{"formula": "KO₃Br", "sg": "R3m, rhombohedral", "case": "(11-20)-oriented surface, 8.9 Å film", "xc": "r²SCAN", "calculated band-gap energy [eV]": 4.59}
{"formula": "Lu₄NO₃", "sg": "Pm-3m, cubic", "xc": "PBEsol", "calculated band-gap energy [eV]": 0.00}
{"formula": "Ba3Ca3AsP5", "sg": "R3", "xc": "GW (G0W0 from HSE06)", "calculated band-gap energy [eV]": 1.20}
{"formula": "TiAl₅", "sg": "Cmmm, orthorhombic", "xc": "HSE06", "calculated band-gap energy [eV]": 0.00}
{"formula": "Sc₂MnRh₃", "sg": "Cmmm, orthorhombic", "case": "(100)-oriented surface, 8.7 Å film", "xc": "r²SCAN", "calculated band-gap energy [eV]": 0.00}
{"formula": "PbZnTe2", "sg": "P3m1", "case": "sheet, 1 layer", "xc": "HISS+SOC", "calculated band-gap energy [eV]": 1.64}
{"formula": "magnesium scandium selenide", "sg": "P-42m, tetragonal", "measured": "MgSc2Se4 (Fd-3m): optical gap = 2.3 eV (a weak edge, below a stronger one near 2.8 eV, at 295 K, from a Tauc plot of absorption, on a powder)", "xc": "HSE06", "calculated band-gap energy [eV]": 3.18}
{"formula": "HfTaNb", "sg": "I4mm, tetragonal", "case": "(100)-oriented surface, 5.0 Å film", "xc": "HSE06", "calculated band-gap energy [eV]": 0.00}
{"formula": "Cd2HgTe3", "case": "(010) film, about 14 Å thick ({110} on the underlying cubic axes), with S for the outermost Te", "xc": "HISS", "calculated band-gap energy [eV]": 1.61}
{"formula": "cesium hydrogen sulfide", "sg": "I4/m, tetragonal", "case": "(101)-oriented surface, 18.0 Å film", "xc": "rMS-RPBEl", "calculated band-gap energy [eV]": 3.69}
{"formula": "Y₂ScRh₃", "case": "slab model of the (010) surface, about 14 Å thick ({110} on the underlying cubic axes)", "xc": "HSE06", "calculated band-gap energy [eV]": 0.00}
{"formula": "CsSrBi", "sg": "P4/nmm, tetragonal", "xc": "HSE06", "calculated band-gap energy [eV]": 1.32}
{"formula": "GeP", "sg": "R3m", "case": "sheet, 2 layers", "measured": "bulk GeP (C2/m): band gap = 0.9 eV", "xc": "HSE12", "calculated band-gap energy [eV]": 1.56}
{"formula": "HfPdCuGa", "sg": "F-43m, cubic", "case": "(110)-oriented surface, 4.4 Å film", "xc": "r²SCAN", "calculated band-gap energy [eV]": 0.00}
{"formula": "Sc₆SnGeS₄", "sg": "C2/m, monoclinic", "xc": "WC", "calculated band-gap energy [eV]": 0.00}
{"formula": "RuNi₄Al₅", "sg": "C2/m, monoclinic", "case": "(100)-oriented surface, 17.8 Å film", "xc": "HISS", "calculated band-gap energy [eV]": 0.00}
{"formula": "FeAl₆Ge₂", "sg": "P-62m, hexagonal", "case": "(10-10)-oriented surface, 11.7 Å film", "xc": "HSE06", "calculated band-gap energy [eV]": 0.00}
{"formula": "Hf₃Zr₂CN₄", "sg": "I4mm, tetragonal", "case": "(110)-oriented surface, 9.1 Å film", "xc": "HISS", "calculated band-gap energy [eV]": 0.00}
{"formula": "SrCaGe", "sg": "P4/nmm, tetragonal", "xc": "HSE03", "calculated band-gap energy [eV]": 0.72}
{"formula": "Mo₄S₂Te₅Se", "sg": "Pm, monoclinic", "xc": "HSE06", "calculated band-gap energy [eV]": 1.12}
{"formula": "Pd5CuBi", "sg": "P4/mmm", "xc": "r²SCAN", "calculated band-gap energy [eV]": 0.00}
{"formula": "ZrIr₂In", "sg": "I4/mmm, tetragonal", "case": "(100)-oriented surface, 8.6 Å film", "xc": "LDA", "calculated band-gap energy [eV]": 0.00}
{"formula": "Y₃PdZn₃Ge₂", "sg": "P-62m, hexagonal", "xc": "r2SCAN+D3(BJ)", "calculated band-gap energy [eV]": 0.00}
{"formula": "perovskite samarium scandate", "case": "(100)-oriented surface, 5.7 Å film", "measured": "SmScO3 (Pnma): band gap = 5.55 eV (film, ellipsometry)", "xc": "HISS", "calculated band-gap energy [eV]": 5.04}